First-principles data

SCAN+rVV10 run on cubic RhIrNb₆ (space group Pm-3) finished: mean density of states in a window of roughly ±0.4 eV centred on EF = 0.711 states/eV per atom, enthalpy of mixing ΔH_mix from the Pm-3n end members Nb₃Rh and Nb₃Ir = 0.292 meV per atom
B3PW91 run on hexagonal YHBr₂ (space group P6₃/mmc), +2.4% biaxial strain in (0001), no Poisson relaxation finished: theoretical band gap = 4.88 eV
DFT-PBEsol run on tetragonal CuRh (space group I4₁/amd) (remark: without LO-TO splitting) finished: highest-frequency Γ mode without LO–TO splitting = 256 cm-1
PET-OMat-S (machine-learned potential) run on tetragonal CdNi₆Nb (space group P4/mmm) finished: G_VRH = 77.10 GPa, E_Hill = 201.5 GPa, second-order elastic constant C11 = 246.6 GPa, second-order elastic constant C12 = 140.2 GPa, second-order elastic constant C13 = 138.5 GPa, second-order elastic constant C33 = 238.4 GPa
DFT-r2SCAN run on TiHf2NbC2 (space group Pm) finished: ⟨d⟩ from the Hf site to its 3 NNs = 2.263 Å
DFT-PBEsol run on tetragonal InPd₆V (space group P4/mmm) finished: second-order elastic constant C13 = 153.4 GPa, second-order elastic constant C33 = 266.6 GPa, second-order elastic constant C44 = 98.36 GPa, maximum local spin moment = 0.188 μB, VRH Poisson's ratio = 0.316, polycrystalline P-wave velocity = 5.176 km s⁻¹
DFT-PBEsol run on Pt3In (space group P63/mmc) finished: ρ(300 K) = 31.4 μΩ·cm
r²SCAN+D3(BJ) run on InGaSb2Se2Te4 (space group Pm) finished: mean density of states in a window of roughly ±0.4 eV centred on EF = 0.208 states/eV per atom
WC run on monoclinic Al₂GeSi (space group Cm) finished: mean density of states in a window of roughly ±0.2 eV centred on EF = 0.426 states/eV per atom
r²SCAN-L run on MgAl (space group Pmmm) finished: mean density of states in a window of roughly ±0.4 eV centred on EF = 0.403 states/eV per atom
WC run on Ca2Co3Pt (space group R-3m) finished: ΔHf = -0.20 eV atom⁻¹
LAK run on cubic AlCa₃O (space group Pm-3m) finished: mean density of states in a window of roughly ±0.2 eV centred on EF = 0.617 states/eV per atom
SOGGA run on tetragonal SnBaN₂ (space group I-42d) finished: bulk elastic modulus = 88 GPa
rVV10 run on hexagonal hafnium diselenide (HfSe₂) (space group P6₃mc) finished: min. optical phonon freq. at Γ (imag. as negative) = 15.55 cm-1
SevenNet-0 (machine-learned potential) run on monoclinic Sn₂LiI₅ (space group C2) finished: mean atomic volume = 41.4 Å³/atom
MACE-MPA-0 (machine-learned potential) run on KNaTa2O6 (space group Fm-3m), -3% biaxial strain in the (001) plane finished: energy difference ΔE with respect to the unstrained lattice = 35.14 meV per atom, direction-averaged in-plane stress σip (positive for tension) = -15.71 GPa
PET-OMAD-S (machine-learned potential) run on tetragonal Cu₂Ru₃W (space group P4/mmm) finished: second-order elastic constant C44 = 133.7 GPa, VRH Poisson's ratio = 0.337, polycrystalline P-wave velocity = 5.277 km s⁻¹, aggregate shear-wave velocity VS = 2.615 km s⁻¹, Debye temperature ΘD from the average sound velocity = 369.4 K
PET-MAD-S 1.6 (machine-learned potential) run on cubic PbIrZrLi (space group F-43m) finished: bulk elastic modulus = 127 GPa
DFT (LDA) run on trigonal Ca₂SrSe₃ (space group P-3m1) finished: Debye temperature ΘD from the average sound velocity = 317.2 K
HISS+SOC run on Ba2Ca2Ag4AsP3 (space group Cm) finished: harmonic mean of the directional hole effective masses = 0.140 m_e, enthalpy of mixing ΔH_mix from the P-3m1 end members BaCaAg₂As₂ and BaCaAg₂P₂ = 2.260 meV per atom
DFT (LDA) run on rhombohedral MgCaTe₂ (space group R-3m) finished: second-order elastic constant C13 = 32.56 GPa, second-order elastic constant C33 = 83.01 GPa, second-order elastic constant C44 = 32.29 GPa, VRH Poisson's ratio = 0.256, polycrystalline P-wave velocity = 4.238 km s⁻¹, aggregate shear-wave velocity VS = 2.428 km s⁻¹
DFT-PBEsol run on monoclinic Ga₂CuAgTe₃S (space group Cm), biaxial ε∥ = -1.5%, (001) plane finished: min. optical phonon freq. at Γ (imag. as negative) = 39.97 cm-1
DFT-r2SCAN run on orthorhombic NbTa₂AsP₂ (space group Amm2) finished: mean atomic volume = 16.4 Å³/atom
r²SCAN+rVV10 run on orthorhombic AgPtCoSc (space group Pmmm) finished: theoretical band gap = 0.00 eV
DFT-HSE06 run on hexagonal Cu₂Sr (space group P6/mmm) finished: mean density of states in a window of roughly ±0.2 eV centred on EF = 0.356 states/eV per atom, mean magnitude of the group velocity on the Fermi surface = 7.247 10⁵ m/s, G_VRH = 19.93 GPa, E_Hill = 51.53 GPa, second-order elastic constant C11 = 75.24 GPa, second-order elastic constant C12 = 36.10 GPa
DFT-r2SCAN run on rhombohedral Cu₃In₂KP₂ (space group R-3m), in the KNa₂Cu₃P₂ lattice finished: mean density of states in a window of roughly ±0.2 eV centred on EF = 0.391 states/eV per atom
r²SCAN+SOC run on hexagonal ZrHfCTe (space group P6₃mc) finished: theoretical band gap = 0.00 eV
DFT-PBEsol run on ScTi (space group P-3m1), 2 + 2 superlattice finished: crystal density = 3.885 g/cm3, mean nearest-neighbour distance = 2.892 Å, unit-cell parameter a = 3.073 Å, unit-cell parameter c = 9.703 Å, mean nearest-neighbour (NN) distance of titanium for a coordination number of 12 = 2.983 Å, mean nearest-neighbour (NN) distance of scandium for a coordination number of 12 = 3.098 Å
DFT-r2SCAN run on trigonal V₃TaC₂N₂ (space group P3m1) finished: mean density of states in a window of roughly ±0.2 eV centred on EF = 0.710 states/eV per atom
DFT-HSE06 run on cubic antiperovskite Mg₃NAs finished: theoretical band gap = 2.32 eV
TASK run on Ga2TeSe (space group R3m), +1.5% biaxial strain in the (0001) plane finished: theoretical Eg (direct) = 1.374 eV; vs observed: GaTe0.5Se0.5 (alloy, monoclinic, C2/m): band gap 1.8 eV (nanostructure, photoluminescence)
DFT-PBEsol run on YSbS3 (space group P21/m) finished: harmonic mean of the directional hole effective masses = 0.611 m_e, G_VRH = 31.95 GPa, E_Hill = 82.26 GPa, VRH Poisson's ratio = 0.287, polycrystalline P-wave velocity = 4.839 km s⁻¹, aggregate shear-wave velocity VS = 2.644 km s⁻¹